WSSe [R3m], sheet, 4 layers
functional: LDA
remark: doubtful
work function: 5.88 eV

aluminium arsenide(110), 8.1 Å film
functional: LDA
remark: doubtful: it includes the strain energy of another functional's geometry
surface energy: 0.88 J/m²

Nb3CP2 [R32], neutral O(i), 24-atom cell, from the pure elements
functional: RPBE
remark: doubtful: it includes the strain energy of another functional's geometry
formation energy: -1.67 eV

Zn3CdS4(11-20) [P3m1], 7.8 Å film
functional: PBE+D3(BJ)
remark: doubtful: it includes the strain energy of another functional's geometry
surface energy: 0.65 J/m²

AlSb [F-43m], (110) surface, 10.8 Å film
functional: LDA
electron affinity: 4.57 eV
experiment: electron affinity = 3.6 eV ((110) face, photoelectric threshold minus the band gap)

tin monocarbide(001) [Fm-3m], 11.9 Å film
functional: PBE+SOC
work function: 4.13 eV

Au2MgSiS4 [Pmn21], nanosheet, 2 layers
functional: PBE+D3(BJ)
cleavage energy: 0.48 J/m²

L10 FePd [P4/mmm], (110) surface, 7.6 Å film
functional: BLYP
remark: doubtful: it includes the strain energy of another functional's geometry
surface energy: 1.36 J/m²